Relaxed structures from a DFT study of Rh on Ca's site in CaF2 (Fm-3m)

They can include metastable forms and reference structures, such as a clean host or a free molecule. Learned potentials proposed many of the starting structures, and made any amorphous part.

A periodic cell (Ca19F40Rh, charge -4, atomic moments summing to 0.8 μB), relaxed in r2SCAN:
60
Lattice="-2.7192 5.4383 8.1575 8.1575 5.4383 2.7192 -8.1575 5.4383 -2.7192" pbc="T T T"
F -4.019 4.031 -1.313
F -6.464 7.138 -0.917
Ca -2.708 2.668 0.043
Ca -5.441 5.426 -0.045
Ca -0.045 5.441 0.031
Ca -2.755 8.159 -0.013
F -1.436 4.098 1.338
F -4.136 6.788 1.34
F -1.439 6.756 1.274
F -4.132 4.029 1.354
F 3.977 4.039 1.399
F 1.227 4.164 1.424
F 3.988 6.747 1.429
F 1.284 6.799 1.368
F -4.171 9.5 1.378
F -6.85 6.747 1.549
F -1.53 9.377 1.474
F 1.462 9.396 1.492
Ca -2.798 5.411 2.686
Ca 2.648 5.371 2.71
Ca -2.728 10.872 2.708
Ca -0.028 2.696 2.758
Ca -5.488 8.135 2.764
Ca -0.029 8.219 2.768
F -1.451 6.787 3.824
F -9.141 9.153 3.771
F -1.423 4.093 3.957
F -4.144 6.748 4.014
F 1.38 6.739 3.97
F 1.306 4.048 4.147
F 3.996 6.762 4.098
F -4.02 9.471 4.071
F -1.387 9.639 4.064
F 1.408 9.586 4.082
F -4.039 12.229 4.071
F -6.648 9.435 4.195
F -1.354 12.241 4.186
F 6.643 6.911 4.27
Ca -0.158 5.597 5.47
F -0.084 8.032 5.54
Ca -2.543 8.055 5.505
Ca 2.551 8.109 5.456
Ca -5.354 10.811 5.456
Ca -0.017 10.766 5.533
Ca -2.703 13.651 5.455
F -4.311 6.952 6.677
F 4.038 9.468 6.729
F 1.511 6.647 6.848
F -4.064 9.523 6.824
F -6.672 12.145 6.789
F -4.031 12.198 6.772
F 1.426 9.54 6.909
F -1.42 9.613 6.916
F -1.377 12.161 6.868
F 1.337 12.194 6.903
Rh -2.185 6.064 7.291
Ca -0.155 7.973 8.018
Ca 2.756 10.843 8.216
Ca -0.014 13.597 8.198
F 3.902 9.33 9.408
